First-principles data

1. Ga2NP (Cm), neutral Ga vacancy (site 1 of 4), 32-atom cell, from the pure elements: DFT (r2SCAN) ΔEf 2.78 eV
2. triclinic ordered Ga0.7Al0.3 (P-1), Li substitutional on Ga (site 4 of 4), 1 in 28: DFT (PBEsol) a-axis length 2.919 Å, unit-cell parameter b 5.709 Å, lattice parameter c 10.82 Å, average distance from the impurity site to the 12 nearest atoms 2.847 Å, relative change in volume per atom 0.679 %
3. rhombohedral Pt3Cu (R-3m): PET-MAD-S 1.6 (machine-learned potential) cell volume per atom 14.5 Å^3/atom
4. trigonal FeMnCo2Ni8 (P-31m): DFT (r2SCAN) formation energy per atom -0.04 eV/atom
5. monoclinic Ca2AgCu2 (C2/c), (010) facet, 8.4 Å film: r2SCAN+D3(BJ) surface energy 1.06 J/m2
6. tetragonal Hf2Cu2GeSiBi2 (P-4m2): hybrid DFT (HSE06) electronic density of states near the Fermi level (within about 0.4 eV) 0.213 states/eV per atom
7. HgTeCl (P-1), sheet, 3 layers: r2SCAN+D3(BJ) E_vac − E_VBM 5.54 eV
8. trigonal CoPtCu4 (P-3m1): PET-OMat-S (machine-learned potential) lowest q = 0 optical phonon frequency ν_opt (minus sign if imaginary) 45.65 cm⁻¹
9. tetragonal iron disilicide, (001) facet, 15.3 Å film: DFT (r2SCAN) mean NN distance 2.356 Å, z_max − z_min of the slab's atomic positions 13.28 Å, shortest nearest-neighbor distance 2.299 Å
10. wurtzite InAs (P63mc), Y substituting for In, 1 in 18: CAM-B3LYP theoretical largest energy gap near the Fermi level 2.695 eV, theoretical HOMO-LUMO energy gap ΔEHL 2.695 eV; vs experimental value: InAs (wurtzite, P63mc): band gap = 0.44 eV (nanostructure, 300 K, polarized photocurrent spectroscopy)
11. trigonal Ta4Mn6NiAu (P-3m1): MACE-MPA-0 (machine-learned potential) incompressibility 222 GPa
12. rhombohedral KLaSSe (R3m), (11-20) facet, 6.5 Å film: DFT (PBEsol) theoretical direct band gap 1.801 eV
13. L12 TiRh3, Mo substitutional on Ti, 1 in 8: DFT (PBEsol) electronic density of states near the Fermi level (within about 0.4 eV) 0.804 states/eV per atom
14. B3PAsSb (Cm): hybrid DFT (HSE06) theoretical band-gap energy 1.28 eV
15. orthorhombic WMoS3Se (Pmc21), 2D sheet, 2 layers: optB88-vdW theoretical band-gap energy 1.24 eV
16. monoclinic Sn2Ge5C (Pm), neutral H interstitial, 32-atom cell: DFT (PBEsol) electronic density of states near the Fermi level (within about 0.4 eV) 0.211 states/eV per atom